* Li2Cl3 (No. 167): LDA formation energy from the elements -1.46 eV per atom
* Nb8Al2C3N3 (No. 164), ε_[0001] = +1.5%, uniaxial: PBE average Poisson strain -0.386 %
* WMo2N3 (No. 187), (11-20) biaxial strain, ε = -1%: PBEsol electronic DOS in a window of about ±0.4 eV centered on the Fermi energy 0.440 states/eV per atom, strain energy 5.149 meV atom⁻¹, avg. in-plane stress (+ = tension) -8.342 GPa
* InGa4AlN6 (No. 156): MACE-MPA-0 (machine-learned potential) Voigt–Reuss–Hill shear modulus 89.86 GPa, VRH Young's modulus 225.5 GPa, C11 290.8 GPa, C12 100.4 GPa, C13 67.16 GPa, C33 328.6 GPa
* PtPd2NiSi4 (Pm), -1.5% biaxial strain in the (001) plane: LDA V/N 13.6 Å³/atom
* In4P3As (No. 8): GFN1-xTB (tight binding) bulk modulus B 64 GPa
* SnZnSSe, two-dimensional crystal: HSE06 (remark: doubtful) EA 4.47 eV
* ZnSiPSb (No. 160), constrained to the ZnSiPBi lattice: PBE calculated E_gap 0.00 eV
* BiSbSeTe2, sheet: PBE CBM effective mass 0.10 m0
* HfS2O6 (No. 205): MACE-MPA-0 (machine-learned potential) formation energy from the elements -2.09 eV per atom
* Ca2Fe2OS2F2 (No. 139): PW91 electronic DOS in a window of about ±0.2 eV centered on the Fermi energy 0.454 states/eV per atom, spin polarisation near the Fermi level -26.97 %, highest spin moment of any atom 2.666 μB
* Pt3Se4Te2 (No. 156), (0001) biaxial strain, ε = -1%: rev-vdW-DF2 electronic DOS in a window of about ±0.2 eV centered on the Fermi energy 0.347 states/eV per atom, strain energy 2.249 meV atom⁻¹, avg. in-plane stress (+ = tension) -1.637 GPa
* Fe2Co7Ni (No. 156): PET-OMat-S (machine-learned potential) V/N 10.8 Å³/atom
* TiO2(B) (C2/m), +1.2% uniaxial strain along [001]: AM05 calculated E_gap 2.74 eV; vs measured: TiO2 (TiO2 (B), C2/m): band gap 3.0 eV (n-type)
* ScAl3O6 (R3): PBEsol (remark: doubtful) directionally averaged hole effective mass (harmonic mean) 1.026 m0
* wurtzite ZnO (P63mc), +3% biaxial strain in the (0001) plane: Tersoff (force field) (remark: without LO-TO splitting) highest optical phonon frequency at Γ 618 cm^-1; vs measured: unstrained ZnO (P63mc): highest zone-centre phonon 551.7 cm⁻¹ (single crystal, 10 K, inelastic neutron scattering)